DFT results

crystal; symmetry; case; expt.; theory; remark; result
Cd2HgSe2Te; P3m1; -; -; MACE-MPA-0 (machine-learned potential); -; lowest Γ-point phonon frequency excluding acoustic modes (imaginary reported as negative) 26.39 1/cm
Co2PdSe4; P1; Cm configuration; -; PBEsol+DMFT; -; "highest long-lived on-site d-electron moment in the paramagnetic (PM) phase 0.292 μ_B; largest instantaneous d-electron local moment 1.433 μ_B; quasiparticle mass renormalisation 1.336"
KLiIrCl6; P312; -; -; DFT-PBEsol; -; "electronic DOS in a window of about ±0.2 eV centered on the Fermi energy 0.759 states/eV per atom; spin polarization P close to the Fermi level -69.84 %; highest spin magnetic moment among all atomic sites 0.548 μ_B"
gamma-CuI; F-43m; -; bulk modulus = 36.6 GPa (powder, high-pressure neutron diffraction); DFT-PBEsol; -; bulk modulus B 48 GPa
MnIr3; Cmcm; -; -; DFT-r2SCAN; -; E_form -0.20 eV/atom
BaMo2O4; Imma; -; -; DFT-HSE06; doubtful: it includes the strain energy of another functional's geometry; E_form -1.96 eV/atom
C2N2Te2Se; Pnma; pressurized to 1 GPa; -; r2SCAN+D3(BJ); -; average volume per atom 22.9 A^3/atom
ordered Sn0.6Si0.4; R3m; +0.8% [11-20] uniaxial strain; -; DFT-PBEsol; -; "strain energy 0.474 meV per atom; stress along the uniaxial loading direction (positive for tension) 0.672 GPa"
VMoGe3As; Cm; -; -; DFT-HSE06; -; computed energy gap 0.00 eV
Pb2HFBr2; P-4m2; -; -; PET-MAD-S 1.6 (machine-learned potential); doubtful: it relaxed to a cell whose proportions differ from the given one's by over 8%; average volume per atom 22.2 A^3/atom
La4GeP2Se; Cmmm; -; -; PET-OMat-S (machine-learned potential); -; configurational energy (P2/m ordering taken as zero) 22.90 meV per atom
PtHg7; Fm-3m; -; -; rMS-RPBEl; -; electronic DOS in a window of about ±0.2 eV centered on the Fermi energy 0.496 states/eV per atom
Mg2Cd3S4Se; I-4m2; cell parameters taken from Mg2Zn3S4Se; -; PET-OMat-S (machine-learned potential); -; bulk modulus B 97 GPa
AgAlGeO4; C2; -; -; HSE12s; doubtful: it includes the strain energy of another functional's geometry; energy measured from that of the I-4 ordering with an unlike-pair fraction of 100% 22.27 meV per atom
Rb2CaSe2O8; R-3m; -; -; DFT-HSE06; -; computed minimum direct band gap 6.002 eV
PdAuSn2; P-3m1; at 2 GPa; -; SevenNet-l3i5 (machine-learned potential); -; "G_VRH 17.23 GPa; Hill Young's modulus EH 48.70 GPa; C11 110.7 GPa; C12 90.86 GPa; C13 75.41 GPa; C33 133.6 GPa"